crystal  symmetry  system  functional  result  experimental value
Mg2SbN3  C2/m  temperature: 300  r²SCAN  c-axis phonon thermal conductivity κph at T = 300 K (Boltzmann transport equation, r²SCAN meta-GGA) 13.23 W/m-K  -
LiGe2N3  Cmc2_1  -  r²SCAN  theoretical bandgap energy 3.48 eV  band gap = 3.9 eV (powder, diffuse reflectance)